Within r2SCAN, Al₇Cu₂Co (No. 128) is found to have an E_f of -0.26 eV atom⁻¹.
Ga₂BeTe₄ (No. 82) was studied in r2SCAN+rVV10, where its E_f equals -0.41 eV atom⁻¹.
Within r2SCAN+rVV10, IrYI (No. 164) (treated as non-magnetic) is found to have an E_f of -1.20 eV atom⁻¹.
SnHfO₄ (No. 30) was studied in r2SCAN, where its E_f equals -2.80 eV atom⁻¹.
Within r2SCAN, Ti₄As₅ (No. 164) is found to have an E_f of -0.89 eV atom⁻¹.
Ga₂PtIrBa₂ (No. 187) was studied in r2SCAN+rVV10, where its E_f equals -0.64 eV atom⁻¹.
Pb₂CaF₆ (No. 147) was studied in r2SCAN+rVV10, where its E_f equals -3.12 eV atom⁻¹.
As measured, YOCl (P4/nmm) has a formation enthalpy of -1005 kJ/mol (powder, 298 K, solution calorimetry in 4 N HCl). Within HSE06+D3, yttrium oxychloride (No. 129) is found to have an E_f of -3.41 eV atom⁻¹.
InZnLi₃S₄ (No. 31) was studied in r2SCAN, where its E_f equals -1.16 eV atom⁻¹.
Within r2SCAN, Ta₇Cu₃O₁₉ (No. 176) is found to have an E_f of -2.67 eV atom⁻¹.
NiSrSi (No. 62) was studied in r2SCAN, where its E_f equals -0.48 eV atom⁻¹.
SmPdTl (P-62m) was studied in r2SCAN, where its E_f equals -0.73 eV atom⁻¹.
Mn₂NaO₄ (No. 10) was studied in r2SCAN+U, where its E_f equals -1.97 eV atom⁻¹.
Within PBE, Nb₂Y₃Si₃ (No. 193) is found to have an E_f of -0.64 eV atom⁻¹.
In the lab, NdOCl (P4/nmm) shows a formation enthalpy of -980 kJ/mol (powder, 298 K). Within LDA, matlockite-type neodymium oxychloride is found to have an E_f of -3.35 eV atom⁻¹.
Within PBE, BaLaAu (Cmcm) is found to have an E_f of -0.48 eV atom⁻¹.